First-principles data

According to GGA-PBEsol, U2CoPtGa (space group Pmc21) has a volume of 17 Å³ per atom. At the HSE level, zinc-blende BeSe (space group F-43m) (-2% biaxial strain in the (111) plane) shows a volume of 16 Å³ per atom. According to LDA, Ir2Ni2Ge3Si (space group Pm) has a volume of 14 Å³ per atom. At the HISS level, Mn2La (space group Fd-3m, #227) (remark: not the ground state; doubtful) shows a volume of 27 Å³ per atom. As measured, unstrained SnO (P4/nmm) has a volume of 17.48 Å³/atom (diffraction). According to r2SCAN+rVV10, SnO (space group I4/m, #87) (-1.2% biaxial strain in the (100) plane) has a volume of 21 Å³ per atom. According to r2SCAN+rVV10, MnPdPtO6 (space group P-31c) (spins ferromagnetic) has a volume of 11 Å³ per atom. According to GGA-PBEsol, β-TiAl2O5 (space group Cmcm, #63) (-1% uniaxial strain along [001]) has a volume of 10 Å³ per atom. When ZrGeO4 (I41/a) is measured, the volume is 10.41 Å³/atom (diffraction). According to LDA, ZrGeO4 (space group Cmmm, #65) has a volume of 11 Å³ per atom.